PBEsol gives PbSnSi2O8 in Cmmm a volume of 10 Å3/atom.
PBEsol predicts that NbZr in Pm-3m has a compression modulus of 129 GPa.
HSE06 predicts that δ′-Ti2N (+1% (001) biaxial strain) has a volume of 13 Å3/atom. In experiments on unstrained Ti2N (I41/amd), the volume is 12.58 Å³/atom (diffraction).
r2SCAN gives IrSr2H5 in I4mm a ΔEf of -0.7 eV/atom.
r2SCAN predicts that Ti2Ge5C7 in R3m (+1.2% (0001) biaxial strain) has a static k value of 15.
MACE-MPA-0 (machine-learned potential) gives CaZn5Te6 in P3m1 a C11 of 61.68 GPa, a C12 of 28.85 GPa, a C13 of 23.78 GPa, a C33 of 75.95 GPa and a C44 of -13.28 GPa.
r2SCAN+D3(BJ)-ATM predicts that MgAs2O6 in P-31m has a volume of 10 Å3/atom.
EAM (force field) gives Cu3AgPt in R3m a VRH shear modulus G of 37.32 GPa, an E_Hill of 102.9 GPa, a C11 of 210.9 GPa, a C12 of 119.4 GPa, a C13 of 97.95 GPa and a C33 of 219.3 GPa.
HSE06 gives Na2GeMoN4 in I-4 a ΔEf of -0.3 eV/atom.
vdW-DF-cx gives CdAg2SiTe4 in I-42m (remark: doubtful: it includes the strain energy of another functional's geometry) a ΔEf of -0.1 eV/atom.
HSE06 predicts that Pb4CdS2Se3 in Imm2 has a calculated bandgap energy of 1.3 eV.
r2SCAN predicts that SnAgCu in P4/nmm has an intrinsic resistivity at 300 K of 9 uOhm cm.
r2SCAN predicts that BaCa2Sb2 in P-3m1 has a mass per unit volume of 3.902 g/cm³, a mean nearest-neighbor separation of 3.247 Å, an a-axis length of 5.195 Å, a c of 8.395 Å and an avg. NN distance at the Sb site (4 neighbors) of 3.167 Å.
r2SCAN+D4 gives Bi2Na2O2SSe in P4mm (uniaxial strain ε = +0.75% along [001]) a calculated smallest direct gap of 1.744 eV.
r2SCAN+rVV10 predicts that MgBeC4 in Cmmm has an ω_max(Γ) of the simulation cell of 2017 cm^-1.
r2SCAN predicts that In2GaTe3 in P-3m1 (-2% biaxial strain in the (0001) plane) has a volume of 28 Å3/atom.
PET-OMat-S (machine-learned potential) predicts that VFe in Pm-3m has a volume of 12 Å3/atom. As measured, it has a volume of 12.32 Å³/atom (diffraction).
r2SCAN predicts that La4Hf in R-3m (at 2 GPa) has a min. optical phonon freq. at Γ (imag. as negative) of 15.79 cm^-1.
r2SCAN predicts that Zr3O4 in I4/mmm has a calculated bandgap energy of 0.0 eV.
r2SCAN predicts that Cs2PuBr6 in P-3m1 has a magnetic moment of 0.4 μB per atom.
HSE06 gives Nb2TaHfN4 in P4mm a calculated bandgap energy of 0.0 eV.
HISS predicts that GaRb2H5 in I4mm (in the unit cell of Rb2AuH5) has a calculated bandgap energy of 2.4 eV.
PBEsol gives HgSiTe in Pmn21 a volume of 25 Å3/atom.
RS-DDH gives cubic NO2 in Im-3 a calculated smallest direct gap of 6.572 eV.